formula	symmetry	system	functional	remark	result	experiment
N	C2/m	at 0.5 GPa	PBEsol+D3(BJ)	-	mean electron effective mass 2.12 electron masses	-
HfZrMo4O16	C2	-1% biaxial strain in the (001) plane	DFT (PBEsol)	-	calculated band gap 2.9 eV	-
Sc7Pd2Te2 (scandium palladium telluride)	Imm2, no. 44	-	optB88-vdW	-	density of states within about 0.4 eV of the Fermi level 1.015 states/eV per atom	-
C8H7NS2	P2_1, no. 4	-	r2SCAN+D3(BJ)	-	formation energy 0.0 eV per atom	-
BaAl4	I4/mmm	+1.5% biaxial strain in the (001) plane	DFT (PBEsol)	-	lowest optical phonon at the zone centre (negative if imaginary) 68.69 cm⁻¹	-
BaP2O4H4	Ccce, no. 68	+0.5% uniaxial strain along [001]	BLYP+D3(BJ)	doubtful: it relaxed to a cell whose proportions differ from the given one's by over 8%	volume 12 Å³ per atom	unstrained BaP2O4H4 (Ccce): volume = 13.64 Å³/atom (296 K, diffraction)
EuCuAs (europium copper arsenide)	I4_1md, no. 109	-	HSE06 hybrid DFT	-	density of states within about 0.2 eV of the Fermi level 0.092 states/eV per atom; spin polarisation near the Fermi level 99.28 %; largest spin moment on one atom 6.689 μB	EuCuAs (P63/mmc): ordered moment = 6.95 μB (for Eu, at 1.5 K, by neutron diffraction, on a powder)
La2FeCoO6 (lanthanum iron cobalt oxide)	R-3, no. 148	-0.75% uniaxial strain along [0001]	r2SCAN+SOC	-	calculated band gap 1.2 eV	-
Nb-Mn-Mg compound Nb6MnMg	Pm-3, no. 200	-0.8% uniaxial strain along [111]	r2SCAN+SOC	-	volume 17 Å³ per atom	-
Ti2MoC2 (titanium molybdenum carbide)	P-6m2, no. 187	-	BEEF-vdW	-	formation energy -0.5 eV per atom	-
Ca2LaBiO6 (calcium lanthanum bismuth oxide)	R-3, no. 148	-	DFT (PBEsol)	without LO-TO splitting	highest zone-center phonon frequency 604 cm⁻¹	-
fluorite-type SiO2	Fm-3m, no. 225	-	r2SCAN meta-GGA	-	volume 8 Å³ per atom	SiO2 (P3221): volume = 12.56 Å³/atom (diffraction)
Ba6Bi3S2 (barium bismuth sulfide)	I4/mmm, no. 139	-	MACE-MPA-0 (machine-learned potential)	-	lowest optical phonon at the zone centre (negative if imaginary) -25.01 cm⁻¹	-
Y3Cu4Ge4 (yttrium copper germanide)	Immm, no. 71	+3% uniaxial strain along [001], other dimensions held	DFT (PBEsol)	-	energy relative to the unstrained cell 9.905 meV/atom; uniaxial stress, positive in tension 5.902 GPa	-
ordered Nb3In0.5Ga0.5	Pm-3, no. 200	-1.2% uniaxial strain along [111]	PET-OMAD-S (machine-learned potential)	-	energy relative to the unstrained cell 0.500 meV/atom; uniaxial stress, positive in tension -0.830 GPa	-
ZrNb3C2P2	P3m1, no. 156	-	HSE12s+SOC	-	calculated band gap 0.0 eV	-